Computed values

## C14 TaCo2 [P63/mmc]
r²SCAN results
remark: the magnetic order is undecided
largest local moment: 1.70 μB
magnetization: 0.96 T
absolute spin polarisation at the Fermi level: 10 %
min(E_non-FM) − E_FM: 2 meV per magnetic atom

## Hf2NiGa3 [R-3m]
r²SCAN results
largest local moment: 0.47 μB
magnetization: 0.00 T
absolute spin polarisation at the Fermi level: 0.00 %
min(E_non-FM) − E_FM: -9 meV per magnetic atom

## MnSc2O4 [Fd-3m]
r²SCAN results
largest local moment: 4.06 μB
magnetization: 0.00 T
min(E_non-FM) − E_FM: -9 meV per magnetic atom

## Sc₃CoGa₅ [Amm2, #38]
r²SCAN results
largest local moment: 0.98 μB
magnetization: 0.00 T
absolute spin polarisation at the Fermi level: 0.00 %
min(E_non-FM) − E_FM: -29 meV per magnetic atom

## HoFe₆Ga₆ [Immm, #71]
r²SCAN results
remark: 4f moments left out
largest local moment: 2.45 μB
magnetization: 0.83 T
absolute spin polarisation at the Fermi level: 49 %
min(E_non-FM) − E_FM: 7 meV per magnetic atom

## Ag₂HfF₇ [C2/c, #15]
r²SCAN results
remark: the magnetic order is undecided
largest local moment: 0.32 μB
magnetization: 0.10 T
min(E_non-FM) − E_FM: 0.0 meV per magnetic atom

## V₂Mn₃Al [Cmmm, #65]
r²SCAN results
largest local moment: 3.11 μB
magnetization: 0.57 T
absolute spin polarisation at the Fermi level: 73 %

## cobalt chromite spinel
r²SCAN+U results
largest local moment: 2.48 μB
magnetization: 0.48 T
min(E_non-FM) − E_FM: -50 meV per magnetic atom
expt.: net moment = 0.0114 μB/atom (the net moment of a conical spiral, on a single crystal)

## EuGd₂Se₄ [I4̄2d, #122]
r²SCAN results
remark: the magnetic order is undecided
largest local moment: 7.00 μB
magnetization: 0.00 T
min(E_non-FM) − E_FM: -4 meV per magnetic atom

## MnPdSO6 [P-31c]
r²SCAN+U results
largest local moment: 4.28 μB
magnetization: 0.00 T
min(E_non-FM) − E_FM: -4 meV per magnetic atom

## Sc₇P₃ [P6₃mc, #186]
r²SCAN+rVV10 results
remark: the magnetic order is undecided
largest local moment: 0.15 μB
magnetization: 0.07 T
absolute spin polarisation at the Fermi level: 29 %

## Cu6Mn9O20 [P-1]
r²SCAN+U results
remark: the magnetic order is undecided
largest local moment: 3.44 μB
magnetization: 0.93 T
min(E_non-FM) − E_FM: -10 meV per magnetic atom

## Cs₂Ag₂F₅ [P4/mmm, #123]
r²SCAN+rVV10 results
remark: the magnetic order is undecided
largest local moment: 0.07 μB
magnetization: 0.01 T
absolute spin polarisation at the Fermi level: 12 %
min(E_non-FM) − E_FM: 1 meV per magnetic atom

## BaBi₃O₆ [R3̄, #148]
r²SCAN+rVV10 results
remark: the magnetic order is undecided
largest local moment: 0.26 μB
magnetization: 0.07 T
absolute spin polarisation at the Fermi level: 88 %
min(E_non-FM) − E_FM: 3 meV per magnetic atom

## CrCo₃ [P6̄m2, #187]
r²SCAN results
largest local moment: 1.90 μB
magnetization: 1.13 T
absolute spin polarisation at the Fermi level: 31 %
min(E_non-FM) − E_FM: 44 meV per magnetic atom

## ZrVAs [I4/mmm, #139]
r²SCAN results
largest local moment: 1.15 μB
magnetization: 0.00 T
absolute spin polarisation at the Fermi level: 0.00 %
min(E_non-FM) − E_FM: -34 meV per magnetic atom

## Zr₁₂Tl₃Sn [Pmmm, #47]
r²SCAN results
remark: the magnetic order is undecided
largest local moment: 0.16 μB
magnetization: 0.05 T
absolute spin polarisation at the Fermi level: 27 %
min(E_non-FM) − E_FM: 1 meV per magnetic atom

## (NO₂)PtF₆ [Cmmm, #65]
optB86b-vdW results
remark: the magnetic order is undecided
largest local moment: 0.36 μB
magnetization: 0.09 T
min(E_non-FM) − E_FM: 4 meV per magnetic atom

## Pu₂Sn [P6₃/mmc, #194]
r²SCAN results
largest local moment: 5.58 μB
magnetization: 1.68 T
absolute spin polarisation at the Fermi level: 99 %
min(E_non-FM) − E_FM: 62 meV per magnetic atom

## Cd₂Co₃O₈ [C2/m, #12]
r²SCAN results
remark: the magnetic order is undecided
largest local moment: 0.75 μB
magnetization: 0.00 T
min(E_non-FM) − E_FM: -1 meV per magnetic atom

## CePt₃Si [P4mm, #99]
r²SCAN results
remark: the magnetic order is undecided
largest local moment: 0.89 μB
magnetization: 0.00 T
absolute spin polarisation at the Fermi level: 0.00 %
min(E_non-FM) − E_FM: -2 meV per magnetic atom
expt.: ordered moment = 0.16 μB (for Ce, collinear, Q = (0,0,1/2))

## Tl₂Cr₃Te₆ [C2/m, #12]
r²SCAN results
remark: the magnetic order is undecided
largest local moment: 3.17 μB
magnetization: 0.30 T
absolute spin polarisation at the Fermi level: 33 %
min(E_non-FM) − E_FM: 3 meV per magnetic atom

## MnTa₄S₈ [P6₃/mmc, #194]
r²SCAN+rVV10 results
largest local moment: 4.04 μB
magnetization: 0.19 T
absolute spin polarisation at the Fermi level: 20 %
min(E_non-FM) − E_FM: 11 meV per magnetic atom
expt.: Mn0.25TaS2 (alloy): ordered moment = 4.2 μB (for Mn, 4.2 K)

## Sr₄Fe₃O₁₀ [I4/mmm, #139]
r²SCAN+U results
remark: the magnetic order is undecided
largest local moment: 3.56 μB
magnetization: 0.68 T
absolute spin polarisation at the Fermi level: 100 %
min(E_non-FM) − E_FM: 1 meV per magnetic atom